NaLiCdSnTe4 (I-4) | DD-r2SCANH | calculated energy band gap 2.56 eV
RhRuZrSc (P4mm) | hybrid DFT (HSE06) (remark: doubtful: it includes the strain energy of another functional's geometry) | ΔH_f -1.04 eV/atom
ZnTiMg (P4/nmm) | DFT (r2SCAN) | c-axis resistivity scaling figure of merit (ρ_0λ) 23.38 10⁻¹⁶ Ω m²
InSc2Y3N6 (C2/m) | hybrid DFT (HSE06) (remark: without LO-TO splitting) | highest Γ-point phonon frequency 609 cm^-1
In3Hg2Au3Te8 (P-4) | DFT-PBEsol | lowest optical-branch frequency at the BZ center (negative for an imaginary mode) 15.01 cm^-1
Ag2O3 (Fdd2), +3% uniaxial strain along [001], other dimensions held | DFT (r2SCAN) (remark: without LO-TO splitting) | highest Γ-point phonon frequency 567 cm^-1
NbRhSi (F-43m) | DFT (r2SCAN) | volume per atom 16.9 Å³ per atom [measured: NbRhSi (Pnma): volume 14.48 Å³/atom (diffraction)]
Pb3STeSe (Cmcm) | PET-MAD-S 1.6 (machine-learned potential) (remark: doubtful: the cell and its end members may not have kept one structure) | energy of mixing ΔE_mix (reference states: Pb3SSe2 and Pb3STe2, both in space group I4/mmm) 14.97 meV/atom
YLaRbKTe4 (P2/m), -0.8% biaxial strain in the (001) plane | DD-RSH-CAM | calculated energy band gap 2.44 eV
TiNb2WN4 (Pmm2) | DFT-PBEsol | ΔH_f -1.22 eV/atom
SnInAgZr (Pmmm) | DFT-PBEsol | bulk elastic modulus 100 GPa
PdTi3 (Cmcm) | hybrid DFT (HSE06) | calculated energy band gap 0.00 eV